Calculations on ordered In0.25Al0.75P0.5As0.5 (R3m) (at 2 GPa) with PBE+D3 yield an electron effective mass of 0.34 m_e.

With PBEsol, we obtain for InGaAlSb3 (P3m1) (remark: without LO-TO splitting) a highest phonon wavenumber at q = 0 (without LO–TO splitting) of 313 cm⁻¹.

Calculations on Sr2HfSnO6 (C2/m) (+1% biaxial strain in the (001) plane) with MACE-MPA-0 (machine-learned potential) yield an average volume per atom of 13.9 Å³/atom.

Calculations on Sn3CGe2 (P3m1) with revTPSS (remark: doubtful: it includes the strain energy of another functional's geometry) yield an enthalpy of formation of 0.46 eV per atom.

Calculations on NiFe (P-6m2) with PBE yield an average volume per atom of 11.3 Å³/atom. Experimentally, NiFe (P4/mmm) has a volume of 11.49 Å³/atom (diffraction).

With PBEsol, we obtain for InHF2 (P4/mmm) (lattice parameters set to ScHF2 values) a mean NN distance of 1.973 angstrom and an average nearest-neighbor distance at the 6-coordinate In site of 1.982 angstrom.

With PBEsol, we obtain for CoCu (P4/mmm) (remark: doubtful) an energy difference ΔE with respect to the R-3m ordered configuration of 39.49 meV per atom.

With rigid-ion Morse (force field), we obtain for ordered Mg0.375Zn0.625O (Cm) an average volume per atom of 12.3 Å³/atom.

Calculations on ordered Ge0.75Si0.25 (R3m) (-1.2% (11-20) biaxial strain) with HSEsol yield a computed lowest direct bandgap of 0.927 eV.

Calculations on CuAu-ordered In0.5Ga0.5Sb with PBEsol yield an a of 4.468 angstrom, a unit-cell edge length c of 6.324 angstrom, a volumetric mass density of 5.631 g/cc, a mean NN distance of 2.707 angstrom, a shortest center-to-vertex distance in the Sb coordination polyhedron of 2.675 angstrom and a maximum first-shell bond length around antimony of 2.801 angstrom.

With PBE+U, we obtain for PbV3O4F6 (Fm-3m) an a of 10.49 angstrom.

Calculations on Cs2PtCl4 (P4/mmm) with PBE yield an enthalpy of formation of -1.44 eV per atom.

With PBE+D3(BJ), we obtain for PbSnI6 (R3) a bulk modulus K of 12 GPa.

With PBE, we obtain for Mn6Pt5Cu (Pmmm) (-0.8% biaxial strain in the (010) plane) a maximum first-shell bond length around platinum of 3.008 angstrom.

Calculations on ordered W0.5Mo0.5Se2 (P-3m1) with PBE+D3(BJ) yield an enthalpy of formation of -0.62 eV per atom.

Calculations on MnFe (Pm-3m) with PBE yield a magnetic moment of 1.57 μB/atom.

With revPBE, we obtain for PbGeSSe (Pmc2_1) a computed bandgap of 0.82 eV.

With HSE06, we obtain for AlCl3 (C2/m) (-0.75% (001) biaxial strain) a computed lowest direct bandgap of 6.663 eV.

With PBEsol, we obtain for InAl3Sb4 (Amm2) (on the lattice of GaAl3Sb4) (remark: without LO-TO splitting) a highest phonon wavenumber at q = 0 (without LO–TO splitting) of 339 cm⁻¹.

Calculations on Li4Cl3Br (C2/m) (+2.4% biaxial strain in the (010) plane) with GW (G0W0@PBE) yield a computed lowest direct bandgap of 7.784 eV.

Calculations on ordered InTe0.5S0.5 (R-3m) (at 1.5 GPa) with WC yield a computed bandgap of 0.00 eV.

With PBEsol, we obtain for ordered Rb0.5Li0.5TaO3 (Fm-3m) (at 7.5 GPa) an electron effective mass of 0.38 m_e.

Calculations on YAgOTe (R3m) with r²SCAN (remark: doubtful: it includes the strain energy of another functional's geometry) yield an enthalpy of formation of -1.58 eV per atom.

With SevenNet-l3i5 (machine-learned potential), we obtain for Mg2CdPAs (P3m1) (remark: without LO-TO splitting) a highest phonon wavenumber at q = 0 (without LO–TO splitting) of 287 cm⁻¹.

With PBE+D3(BJ), we obtain for MoVS3Se (P3m1) (+0.75% uniaxial strain along [1-100]) a computed bandgap of 0.00 eV.

Calculations on zinc-blende ZnS (F-43m) (+3% biaxial strain in the (001) plane) with PET-OMat-S (machine-learned potential) yield an elastic strain energy of 9.731 meV per atom and a mean in-plane normal stress in the tension-positive convention of 2.473 GPa.

With GW (G0W0@PBE), we obtain for LaYO3 (P3m1) a computed lowest direct bandgap of 6.179 eV.

Calculations on AgInMo2O8 (I-4) (at 20 GPa) with PBE yield an a of 4.980 angstrom, a unit-cell edge length c of 10.56 angstrom, a volumetric mass density of 6.880 g/cc, a mean NN distance of 1.869 angstrom, a shortest center-to-vertex distance in the O coordination polyhedron of 1.789 angstrom and a maximum first-shell bond length around oxygen of 1.790 angstrom.

Calculations on AlPO4 (P21) (+1.5% biaxial strain in the (010) plane) with MACE-MPA-0 (machine-learned potential) yield an elastic strain energy of 1.307 meV per atom and a mean in-plane normal stress in the tension-positive convention of 0.864 GPa.

With r²SCAN+D3(BJ), we obtain for YPaO4 (I4_1/amd) (+4.5% (001) biaxial strain) a low-frequency dielectric constant of 30.2.

With rev-vdW-DF2, we obtain for BePbF4 (Pnma) (at 0.5 GPa) an electron effective mass of 0.79 m_e.

With HSE06@PBE, we obtain for PbZnSSe (P3m1) (at 2 GPa) a computed lowest direct bandgap of 1.568 eV.